Computed values

SevenNet-0 (machine-learned potential) gives F2InLi in P4/mmm a mean atomic volume of 18.3 Å^3/atom.
DFT (PBEsol) predicts that CNi8O in P4/mmm (uniaxial strain ∥ [001]: +1%) has a mean atomic volume of 10.2 Å^3/atom.
DFT (r2SCAN) gives HfZrSi2O8 in C222 (+1% uniaxial strain along [100]) a mean atomic volume of 11.4 Å^3/atom.
PBE+D3(BJ) predicts that S2Zr in P-3m1 has a mean atomic volume of 21.8 Å^3/atom.
PBE+D3(BJ) predicts that InS in P6_3/mmc has a mean atomic volume of 26.4 Å^3/atom. In experiments on InS (Pnnm), the volume is 23.29 Å³/atom (diffraction).
WC gives CsCl-type CoGa a mean atomic volume of 11.7 Å^3/atom. As measured, it has a volume of 11.92 Å³/atom (diffraction).
DFT (r2SCAN) gives ordered Hf0.8Ti0.2B in Immm a mean atomic volume of 13.6 Å^3/atom.
DFT (PBEsol) gives Pb3ZrNb2O9 in P4mm a mean atomic volume of 13.6 Å^3/atom.
DFT (PBEsol) gives ordered BaZr0.5Ti0.5O3 in P4/mmm ((100)-plane biaxial strain: -0.8%) a mean atomic volume of 13.5 Å^3/atom.
r2SCAN+rVV10 gives ordered AlAs0.5Sb0.5 in R3m a mean atomic volume of 25.9 Å^3/atom.
MACE-MPA-0 (machine-learned potential) gives NbO6Sr2Ti in P4/mmm a mean atomic volume of 13.0 Å^3/atom.
DFT (r2SCAN) gives AsI2Sr2Tl in P-6m2 ((0001)-plane biaxial strain: +2.25%) a mean atomic volume of 39.6 Å^3/atom.
PET-OMAD-S (machine-learned potential) gives ordered InP0.5As0.5 in P-4m2 ((001)-plane biaxial strain: +1%) a mean atomic volume of 27.0 Å^3/atom.
PET-OMAD-S (machine-learned potential) gives AlTc2 in I4/mmm (uniaxial strain ∥ [001]: -0.75%) a mean atomic volume of 13.7 Å^3/atom.
DFT (r2SCAN) predicts that HfZr2TiN4 in Pmm2 (+2% biaxial strain in the (001) plane) has a mean atomic volume of 11.7 Å^3/atom.
RPBE predicts that ordered Ba0.5Ca0.5TiO3 in Amm2 has a mean atomic volume of 13.2 Å^3/atom.
PBE+D3(BJ) predicts that Cl8NbSb in C2/m (under 1 GPa) has a mean atomic volume of 25.2 Å^3/atom.
rev-vdW-DF2 predicts that HfPtS2Te2 in Pm ((001)-plane biaxial strain: +1%) has a mean atomic volume of 24.2 Å^3/atom.
MACE-MPA-0 (machine-learned potential) predicts that F2V in P4_2/mnm ((001)-plane biaxial strain: -0.5%) has a mean atomic volume of 12.9 Å^3/atom. Measurements on unstrained F2V (P42/mnm) find a volume of 12.44 Å³/atom (diffraction).
DFT (PBEsol) gives CuOSY in P-6m2 a mean atomic volume of 20.6 Å^3/atom.
SevenNet-l3i5 (machine-learned potential) predicts that Al3Cu2Ir in Fmm2 (remark: doubtful: it relaxed to a cell whose proportions differ from the given one's by over 8%) has a mean atomic volume of 14.2 Å^3/atom.
DFT (PBEsol) gives Cu2GeSe4Zn in I-4 (uniaxial strain ∥ [110]: -2%) a mean atomic volume of 21.3 Å^3/atom. In the lab, unstrained Cu2GeSe4Zn (I-42m) shows a volume of 21.73 Å³/atom (diffraction).
PET-MAD-S 1.6 (machine-learned potential) gives ordered LiIn0.5Al0.5 in Fm-3m a mean atomic volume of 17.3 Å^3/atom.
DFT (PBE) predicts that O2Sn in P3_121 has a mean atomic volume of 18.5 Å^3/atom. In the lab, O2Sn (P42/mnm) shows a volume of 11.91 Å³/atom (diffraction).